compound & symmetry & case & experiment & functional & remark & result \\
\hline
orthorhombic perovskite NbKO$_{3}$ & - & O-site Si (Si$_\text{O}$) (6-fold site), 1 in 18 & - & BLYP & - & net spin magnetisation per cell 2 Bohr magnetons \\
orthorhombic Ir$_{3}$Ru$_{3}$ZrHf$_{2}$Sc$_{3}$ & Imm2 & - & - & DFT-r2SCAN & - & mass density 12.04 g/cc; average nearest-neighbor distance ⟨d$_{NN}$⟩ 2.786 Å; a-axis lattice constant 4.569 Å; b lattice parameter 13.70 Å; lattice parameter c 6.450 Å; mean interatomic distance between zirconium and its 8 nearest neighbouring atoms 2.802 Å \\
Pt3Ag7 & - & (110) film, about 9 Å thick ({111} on the underlying cubic axes), with Hg for the outermost Ag & - & DFT-HSE06 & doubtful & density of states N(E) averaged over approximately E$_{F}$ ± 0.2 eV 0.357 states/eV per atom \\
trigonal magnesium cadmium zinc selenide MgCdZnSe$_{3}$ & P3m1 & - & - & DFT-HSE06 & - & theoretical VBM–CBM gap 2.04 eV \\
CoAg2Cu3 & P-3m1 & (10-10) surface, 6.9 Å film & - & DFT-HSE06 & doubtful: the cells may be in different spin or electronic states, so their differences needn't come from the stated change & magnetization M 0.32 μ_B/atom \\
orthorhombic CuLaCaSe$_{2}$Te & Cmcm & Cu-site Zn (Zn$_\text{Cu}$), 1 in 6 & - & r²SCAN+rVV10 & - & substitution energy E$_{sub}$ 0.57 eV \\
tetragonal intermetallic YNb$_{2}$Pd$_{9}$ & P4/mmm & - & - & AM05 & - & density of states N(E) averaged over approximately E$_{F}$ ± 0.4 eV 0.924 states/eV per atom \\
monoclinic manganese gold oxide MnAuO$_{3}$ & P2$_{1}$/m & (100) surface, 4.4 Å film & - & LDA+U & not the ground state & maximum spin magnetic moment on a single atom 3.769 Bohr magnetons \\
tetragonal palladium germanide Pd$_{2}$Ge & I4/mmm & Ge-site Ga (Ga$_\text{Ge}$), 1 in 8 & - & vdW-DF2 & - & density of states N(E) averaged over approximately E$_{F}$ ± 0.4 eV 0.440 states/eV per atom \\
tetragonal intermetallic BaPtGa$_{3}$ & I4mm & neutral Pt monovacancy (V$_\text{Pt}$), 25-atom cell & - & DFT-r2SCAN & - & average displacement of first-nearest-neighbor atoms away from the defect site 0.216 Å; maximum displacement of a host atom from its unrelaxed position 0.417 Å \\
trigonal mercury zinc sulfide HgZn$_{2}$S$_{3}$ & P3m1 & (11$\bar{2}$0) surface, 3.9 Å film & - & DFT-HSE06 & - & theoretical smallest direct gap 3.120 eV \\
Ca2Ni12P7 & P-6 & - & - & DFT-r2SCAN & doubtful: the average over energy may be far from the value at the Fermi level itself, and can even change the other way & density of states N(E) averaged over approximately E$_{F}$ ± 0.4 eV 0.532 states/eV per atom \\
AgAuCu2F12 & C2 & - & - & DFT-HSE06 & - & maximum spin magnetic moment on a single atom 1.097 Bohr magnetons \\
tetragonal scandium iron silicide ScFeSi & P4/nmm & - & - & DFT-HSE06 & doubtful: it includes the strain energy of another functional's geometry & enthalpy of formation -0.32 eV atom⁻¹ \\
monoclinic sodium neptunium oxide Na$_{5}$NpO$_{6}$ & C2/m & O-site N (N$_\text{O}$) (site 1 of 2), 1 in 18 & - & DFT-PBEsol & - & theoretical widest DOS gap near the Fermi level E$_{F}$ 0.771 eV; theoretical HOMO-LUMO gap 0.104 eV \\
BeGeN2 & Pna21 & (010) surface, 5.9 Å film & bulk BeGeN2 (Pmc21): band gap 4.9 eV (powder, diffuse reflectance) & DFT-HSE06 & - & theoretical smallest direct gap 3.868 eV \\
triclinic barium tin telluride BaSn$_{2}$Te$_{3}$ & P$\bar{1}$ & (010) surface, 20.9 Å film & - & HSE12s & - & electron affinity 4.64 eV \\
cubic intermetallic Li$_{2}$PtAl & F$\bar{4}$3m & (110) surface, 12.7 Å film & - & PET-MAD-S 1.6 (machine-learned potential) & - & surface energy per unit area 1.12 J/m² \\
cubic PtSbAs & P2$_{1}$3 & (001) surface, 6.2 Å film & - & DFT-HSE06 & - & electron affinity 4.51 eV \\
orthorhombic intermetallic MgSc$_{3}$Au$_{2}$ & Pmc2$_{1}$ & neutral Mg monovacancy (V$_\text{Mg}$), 24-atom cell & - & DFT-PBEsol & - & density of states N(E) averaged over approximately E$_{F}$ ± 0.4 eV 0.836 states/eV per atom \\
FeCoNi3 & I4mm & - & - & DFT-r2SCAN & - & enthalpy of formation -0.02 eV atom⁻¹ \\
rock-salt InP & - & In-site W (W$_\text{In}$), 25% W & - & DFT-HSE06 & - & density of states N(E) averaged over approximately E$_{F}$ ± 0.4 eV 0.474 states/eV per atom \\
hexagonal intermetallic TaRu$_{3}$ & P6$_{3}$/mmc & (0001) surface, 6.5 Å film & - & DFT-r2SCAN & - & surface energy per unit area 2.52 J/m² \\
tetragonal intermetallic YTi$_{2}$Co$_{2}$ & I4/mmm & (100) surface, 16.4 Å film & - & DFT-r2SCAN & - & average nearest-neighbor distance ⟨d$_{NN}$⟩ 2.435 Å; separation of the film's two opposite outermost atomic planes 14.34 Å; min. internuclear distance 2.207 Å \\